How well do first-principles methods describe L12 PaIr3?

Lattice constant a
- calculated, DFT (r2SCAN): 4.063 Å
- expt.: 4.047 Å (diffraction)

Volume
- calculated, PET-MAD-S 1.6 (machine-learned potential): 17.03 Å³/atom
- calculated, r²SCAN+SOC: 16.78 Å³/atom
- calculated, r²SCAN+rVV10: 16.6 Å³/atom
- calculated, DFT (PBE): 17.02 Å³/atom
- calculated, DFT (PBEsol): 16.45 Å³/atom
- calculated, optB86b-vdW: 16.87 Å³/atom
- calculated, DFT (r2SCAN): 16.77 Å³/atom
- expt.: 16.57 Å³/atom (diffraction)